1. Sn<sub>2</sub>GePb<sub>5</sub> (Cmm2), (001) plane strained biaxially by +3%, remaining dimensions unchanged: PET-OMAD-S (machine-learned potential) lowest optical phonon at the zone centre (negative if imaginary) 13.59 cm⁻¹
2. PdSrH<sub>6</sub> (R-3m), cell parameters taken from SrNiH<sub>6</sub>: r²SCAN (remark: without LO-TO splitting) top optical phonon 2062 cm⁻¹
3. Y<sub>2</sub>GeO<sub>5</sub> (Cmc2<sub>1</sub>): r²SCAN lattice constant a 14.86 Å, lattice constant b 5.471 Å, lattice constant c 5.267 Å, density 5.127 g/cm³, mean distance to the nearest neighbour 1.964 Å, shortest distance from Y to its first shell of neighbours 2.183 Å [lab value: Y2GeO5 (phase not stated): density = 4.83 g/cm³]
4. KAuO2 (Cmcm), +1.5% biaxial strain in the (001) plane: optPBE-vdW volume 20.0 Å³ per atom [lab value: unstrained KAuO2 (Pmmm): volume = 15.75 Å³/atom (diffraction)]